DFT results

Ge4Si3C (Cm) (-3.6% biaxial strain in the (001) plane) was studied in DFT (r2SCAN) (remark: doubtful), where its strain energy per atom equals 31.16 meV/atom.
Within PBE+D3(BJ), HfSnSSe3 (No. 156) (at 4.5 GPa) is found to have a frequency of the lowest Γ-point optical mode (negative values denote imaginary frequencies) of 36.52 cm^-1.
Within DFT (PBEsol), LaLuSi2O7 (No. 5) (+4.5% shear strain between [100] and [010]) is found to have a strain energy per atom of 3.881 meV/atom and a σ_shear of 2.055 GPa.
Within rSCAN, α-LiAlO2 (+1.2% biaxial strain in the (0001) plane) is found to have a volume of 8 Å^3/atom. In experiments on unstrained LiAlO2 (P41212), the volume is 10.43 Å³/atom (345 K, diffraction).
Within DFT (PBEsol), Sb5Al3P4As4 (No. 1) is found to have a frequency of the lowest Γ-point optical mode (negative values denote imaginary frequencies) of 41.10 cm^-1.
ordered Sr0.5Ca0.5GaHF4 (No. 139) (+2% biaxial strain in the (100) plane, other dimensions held) was studied in PET-OMat-S (machine-learned potential), where its strain energy per atom equals 5.566 meV/atom and its average in-plane stress (tensile positive) equals 2.981 GPa.
theophrastite (H2NiO2) (at 0.5 GPa) was studied in rev-vdW-DF2, where its magnetic moment equals 0.4 Bohr magnetons per atom.
Within DFT (PBE), chalcopyrite ZnGeAs2 (No. 122) (+0.5% uniaxial strain along [001]) is found to have a frequency of the lowest Γ-point optical mode (negative values denote imaginary frequencies) of 66.33 cm^-1.
Within PET-OMAD-S (machine-learned potential), HfTa4C5 (No. 12) is found to have a ΔH_f of -0.8 eV per atom.
ordered In0.75Ga0.25Se (No. 156) (+2% uniaxial strain along [11-20]) was studied in PBE+D3(BJ), where its calculated direct gap E_g,dir equals 0.230 eV.
Ba2TiTaO6 (No. 123) was studied in DFT (PBE), where its volume equals 14 Å^3/atom.
Within DFT (PBE), Hf2Ti3CN4 (No. 160) (+2.25% shear strain between [0001] and [1-100]) is found to have an average distance from each atom to its closest neighbor of 2.161 Å, a min. C–1NN distance of 2.151 Å and a distance from C to its farthest first-shell neighbor of 2.239 Å.
Within PET-OMAD-S+D3(BJ) (machine-learned potential), SrMg2Bi2 (No. 164) (+2.4% uniaxial strain along [11-20]) is found to have a volume of 30 Å^3/atom.
NiW2 (No. 225) was studied in DFT (PBE) (remark: doubtful), where its mean Fermi velocity ⟨v_F⟩ equals 3.609 10⁵ m/s.
Ni7Pd (Fm-3m) was studied in MACE-MPA-0 (machine-learned potential), where its Hill shear modulus equals 91.97 GPa, its polycrystalline Young's modulus (Hill) equals 240.3 GPa, its C11 equals 280.6 GPa, its C12 equals 169.7 GPa, its C44 equals 129.1 GPa and its ν (Hill average) equals 0.306.
Within PET-OMat-S (machine-learned potential), PbHgSSe (No. 123) is found to have a ΔH_f of -0.2 eV per atom.